When ZrGe2SiO8 (space group Cmmm) is calculated with PBE, the computed smallest direct gap is 2.216 eV.
We ran PBE+D3(BJ) on Ga5AlN6 (space group R3) (+1.6% uniaxial strain along [0001]) and found that its computed smallest direct gap is 2.032 eV.
When In2GaYN4 (space group Pm) (+2% uniaxial strain along [001], other dimensions held) is calculated with HSE06@PBE, the computed smallest direct gap is 1.509 eV.
We ran HSE06 on cinnabar HgTe (ε_biax = +0.5% in the (0001) plane) and found that its computed smallest direct gap is 1.323 eV. Experimentally, unstrained HgTe (F-43m) has a band gap of 0 eV (a semimetal, at an unstated temperature).
When LiF2H (space group R-3m) (+2% equibiaxial strain in (0001), other strain components zero) is calculated with GW (G0W0@PBE), the computed smallest direct gap is 12.27 eV.
When Cs2RbInF6 (space group Fm-3m) (-4.5% uniaxial deformation along [111], cell otherwise fixed) is calculated with r2SCAN, the computed smallest direct gap is 6.834 eV.
We ran HSEsol on Ge2SnTiO6 (space group Pmm2) and found that its computed smallest direct gap is 3.017 eV.
We ran PBEsol on Ta3NbSe16I2 (space group F222) and found that its computed smallest direct gap is 0.219 eV.
When a 2D slab of Sb2Te3 is calculated with HSE06@PBE, the computed smallest direct gap is 1.137 eV.
When SnPtS4 (space group C2/m) (+1.5% biaxial strain in the (001) plane) is calculated with HSE06@PBE, the computed smallest direct gap is 1.905 eV.
We ran PBE0 on TiGe2O6 (space group C222) and found that its computed smallest direct gap is 6.530 eV.
When Ba3ZrTi2O9 (space group P4/mmm) is calculated with r2SCAN, the computed smallest direct gap is 2.356 eV.
When Ba3HfTi2O9 (space group P-3m1) is calculated with HSE06, the computed smallest direct gap is 3.703 eV.
We ran PBE on Pb2TiSnO6 (space group I4mm) and found that its computed smallest direct gap is 2.598 eV.
When Ge4Se3Te (space group Pm) (ε_biax = -2.4% in the (001) plane) is calculated with SCAN, the computed smallest direct gap is 0.792 eV.
When In2GaP2As (space group Imm2) is calculated with WC, the computed smallest direct gap is 0.311 eV.
We ran PBE0@PBE on C (space group Fd-3m) and found that its computed smallest direct gap is 7.609 eV. In the lab, it shows a smallest direct gap of 7.12 eV (diamond, onset of direct absorption, natural diamond, optical absorption).
When ilmenite ZnSnO3 (ε_biax = +1% in the (0001) plane) is calculated with HSE06, the computed smallest direct gap is 3.203 eV. Experiment gives unstrained ZnSnO3 (R-3) an optical gap of 3.7 eV (at an unstated temperature, by optical absorption).
We ran GW (G0W0@PBE) on cubic SrF2 (space group Fm-3m) (ε_biax = -2.25% in the (001) plane) and found that its computed smallest direct gap is 10.42 eV.
When BaAl2SnO6 (space group R32) (at 4 GPa) is calculated with revPBE, the computed smallest direct gap is 0.196 eV.
We ran mBJ on Ca2TiGeN4 (space group I-4) (ε_biax = -2% in the (001) plane) (remark: doubtful) and found that its computed smallest direct gap is 0.304 eV.
When wurtzite AgI is calculated with HSE06, the computed smallest direct gap is 1.964 eV. As measured, it has a band gap of 2.8 eV (wurtzite, 300 K).
We ran PBEsol on W3MoO12 (space group P4/mmm) (-0.5% biaxial strain in the (001) plane) and found that its computed smallest direct gap is 0.295 eV.
We ran GW (G0W0@PBE) on CuAu-ordered AlGaAs2 (space group P-4m2) (+0.5% [100] uniaxial strain) and found that its computed smallest direct gap is 1.923 eV.